Within MACE-MPA-0 (machine-learned potential), tetragonal Co2AgCu intermetallic in P4mm is found to have a volume of 13.1 Å³/atom.

Within r²SCAN+D3(BJ)-ATM+SOC, an atomically thin sheet of β-InSe in P6_3/mmc (3 layers) is found to have a cleavage energy of 0.22 J/m2.

Within BLYP+D3, an atomically thin sheet of BiSbSe3 is found to have an electron affinity of 4.58 eV.

A sheet of HfSeS was studied in optB88-vdW, where its electron affinity equals 5.34 eV.

The (010) surface of NbW2Mo in Imm2 (4.5 Å film) was studied in DFT (PBEsol), where its density of states within about 0.2 eV of the Fermi level equals 1.242 states/eV per atom.

The V_Ge⁰ defect in β-Ge3N4 in P6_3/m (28-atom cell, Ge-rich) was studied in DFT-LDA, where its defect formation energy equals 10.03 eV.

Experimentally, the (110) surface of AlSb (F-43m) has an ionisation energy of 5.22 eV ((110) face). Within DFT (PBE), the (110) surface of AlSb in F-43m (17.6 Å film) is found to have an ionization energy of 4.81 eV.

The Ga_Sn defect in trigonal SnSi3 (tin silicide) in P3m1 (1 in 9) was studied in DFT-LDA (remark: doubtful: it includes the strain energy of another functional's geometry), where its substitution energy equals -0.29 eV.